* CdCu₂O₄ (space group I4₁/amd): SevenNet-0 (machine-learned potential) lowest Γ-point phonon frequency excluding acoustic modes (imaginary reported as negative) 46.67 cm^-1
* SnSiO4 (space group F222), -2% biaxial strain in the (001) plane: PBE ΔE vs. the undeformed cell 3.105 meV/atom, mean in-plane normal stress in the tension-positive convention -1.300 GPa
* natisite-type TiLi₂SiO₅, (001) biaxial strain, ε = +0.75%: PET-OMat-S (machine-learned potential) ΔE vs. the undeformed cell 0.721 meV/atom, mean in-plane normal stress in the tension-positive convention 1.500 GPa
* MnMo₃N₄ (space group P2/m): SevenNet-0 (machine-learned potential) lowest Γ-point phonon frequency excluding acoustic modes (imaginary reported as negative) -93.38 cm^-1
* ordered AgCl₀.₂₅I₀.₇₅ (space group Cm), at 0.5 gigapascals: mBJ calculated energy band gap 2.66 eV
* MnP-type NiGe, +3.38% shear deformation between [001] and [010]: LDA (remark: doubtful: the k-mesh, or the interpolation on it, may be too coarse) DOS within ~0.2 eV of E_F 0.281 states/eV per atom
* GaP, two-dimensional (2D) nanosheet: r2SCAN (remark: without LO-TO splitting) maximum zone-center phonon frequency (no LO-TO splitting) 461 cm^-1
* Ge3Si11 (space group R3m): PBEsol ΔE_f 0.01 eV atom⁻¹
* AlWTi (space group P6̄m2), at 7.5 gigapascals: PBEsol cell volume per atom 14.9 Å³ per atom
* SnHfO₄ (space group P2₁/m): PBE theoretical density 8.414 g cm⁻³, average nearest-neighbor distance 2.062 Å, a-axis length 5.490 Å, lattice constant b 3.485 Å, unit-cell parameter c 7.629 Å, β (conventional cell) 102.3 °
* Ru₂CoHf₃B₃ (space group Amm2), (100) biaxial strain, ε = +2%: PBEsol (remark: doubtful) ΔE vs. the undeformed cell 13.95 meV/atom
* Pb₃Ga (space group Fm3̄m): PET-OMat-S (machine-learned potential) G_Hill 4.06 GPa, isotropic Young's modulus in the Voigt–Reuss–Hill (VRH) scheme 11.76 GPa, elastic modulus C11 38.00 GPa, elastic modulus C12 37.13 GPa, elastic modulus C44 11.54 GPa, ν_H 0.448
* ordered Mg₀.₅Zn₀.₅O (space group R3̄m), ε_biax = +2% in the (0001) plane, all other strains zero: mBJ calculated E_g (direct) 3.747 eV [observed: Mg0.5Zn0.5O (alloy, P63mc): band gap = 4.5 eV (film)]
* ordered Ga₀.₅Al₀.₅Ni (space group Fm3̄m): vdW-DF-cx DOS within ~0.2 eV of E_F 0.417 states/eV per atom, average Fermi velocity 7.301 10⁵ m/s, G_Hill 60.08 GPa, isotropic Young's modulus in the Voigt–Reuss–Hill (VRH) scheme 161.3 GPa, elastic modulus C11 200.5 GPa, elastic modulus C12 155.2 GPa
* VTiO₄, two-dimensional (2D) nanosheet, uniaxial ΔL/L_0 = -1.5% along the in-plane direction orthogonal to a shortest lattice vector: PBEsol calculated energy band gap 0.00 eV
* SnGe2SiO8 (space group Pm): HSE06@PBE calculated energy band gap 3.61 eV